Calculated properties

Compound; Space group; Case; observed; Theory; Remark; Result
Mg₂AsBr; R3m, rhombohedral; -; -; PBE+D3(BJ); -; frequency of the lowest Γ-point optical mode (negative values denote imaginary frequencies) 46.90 cm^-1
MoNbRe₂; C2/m, monoclinic; -; -; r2SCAN; -; "D(E) averaged from about 0.2 eV below to about 0.2 eV above E_F 0.686 states/eV per atom; average electron speed at the Fermi level 6.535 10⁵ m/s"
PbZnS₂; P6̄m2, hexagonal; -; -; LDA; -; hole effective mass (harmonic mean over directions) 1.262 m₀
rock-salt gallium(II) telluride; Fm3̄m, cubic; -; -; r2SCAN; -; D(E) averaged from about 0.2 eV below to about 0.2 eV above E_F 0.387 states/eV per atom
B1 silicon carbide; -; -; SiC (24-layer polytype, R3m): volume 10.37 Å³/atom (diffraction); PBEsol; -; atomic volume 8.3 Å3/atom
BaAlGeH; P3m1, trigonal; uniaxial strain ∥ [0001]: -1.5%; unstrained BaAlGeH (P3m1): volume 21.32 Å³/atom (300 K, diffraction); r2SCAN; -; atomic volume 21.4 Å3/atom
Cd4Se3S; Pm-3m; -1% biaxial strain in the (001) plane; -; LDA; -; atomic volume 21.0 Å3/atom
MoMnN; I4̄m2, tetragonal; -; -; PBE; -; E_f -0.24 eV atom⁻¹
ordered W₀.₅Mo₀.₅Te₂; P6̄m2, hexagonal; -; -; GW (G0W0 from PBE); -; theoretical E_g 1.06 eV
TiSiO4; Cmmm; -; -; PBEsol; -; theoretical E_g 1.05 eV
Mn₃Co₂Ni₇; P2/m, monoclinic; (001) plane strained biaxially by +1.6%; -; WC; -; "D(E) averaged from about 0.4 eV below to about 0.4 eV above E_F 1.312 states/eV per atom; near-E_F spin polarization 17.74 %; maximum local spin moment 2.828 μ_B"
elpasolite Cs2LiLaCl6; Fm-3m; -; -; PBE0@PBE; -; theoretical E_g 7.33 eV
ordered Ge₂.₅Si₀.₅N₄; R3̄m, rhombohedral; -; -; r2SCAN; -; atomic volume 9.6 Å3/atom
Ti₃Ta₃C₄Si₂; P3m1, trigonal; (101̄0) plane strained biaxially by +4.5%; -; SevenNet-0 (machine-learned potential); -; "E_strained − E_unstrained 46.06 meV/atom; mean biaxial stress (tension positive) 12.92 GPa"
MnFePtNi; Pmmm; -1.5% uniaxial strain along [100]; -; PBE; -; "unit cell dimension a 3.604 Å; cell parameter along the b axis 3.810 Å; unit cell dimension c 3.817 Å; crystal density 11.55 g/cc; mean NN distance 2.622 Å; smallest first-neighbour distance of iron 2.622 Å"
H₂CdGeO₄; Pm, monoclinic; -; -; mBJ; -; theoretical E_g 3.36 eV
TaTiMoP3; P3m1; -; -; r2SCAN; -; D(E) averaged from about 0.2 eV below to about 0.2 eV above E_F 0.351 states/eV per atom
4H-SrMnO3; P63/mmc; -1.5% biaxial strain in the (0001) plane; -; PBE; not the ground state; magnetic moment 0.60 Bohr magnetons per atom
ordered Cd₀.₅Zn₀.₅S; P3m1, trigonal; +2.4% (0001) biaxial strain, out-of-plane dimension fixed; -; HSE06; -; theoretical E_g 2.35 eV
PbHfNP; -; two-dimensional crystal, in-plane strain: -1.5%, biaxial; -; MACE-MPA-0 (machine-learned potential); -; "E_strained − E_unstrained 4.155 meV/atom; average in-plane stress (tensile positive) -1.689 N/m"
CaBe₂As₂; P3̄m1, trigonal; uniaxial strain ∥ [0001]: +1%; -; PBEsol; -; frequency of the lowest Γ-point optical mode (negative values denote imaginary frequencies) 83.55 cm^-1
ZrSiN2O; Cc; -; -; PBE; without LO-TO splitting; ω_max(Γ) 989 cm^-1
chromium diselenide; -; two-dimensional crystal, uniaxial strain of +4% in the sheet plane, transverse to the shortest primitive vector, no Poisson relaxation; -; r2SCAN; -; "D(E) averaged from about 0.2 eV below to about 0.2 eV above E_F 0.636 states/eV per atom; near-E_F spin polarization 71.80 %; maximum local spin moment 2.669 μ_B; E_strained − E_unstrained 9.613 meV/atom; uniaxial stress (tension positive) 1.993 N/m"
Mg₃Y₂As₄; P4̄3m, cubic; -; -; PBE; -; K_0 48 GPa